Crystal  Space group  measured  Method  Average volume per atom [Å³ per atom]
orthorhombic BaSi2  Pnma, orthorhombic  volume 29.03 Å³/atom (diffraction)  r2SCAN+rVV10  28.9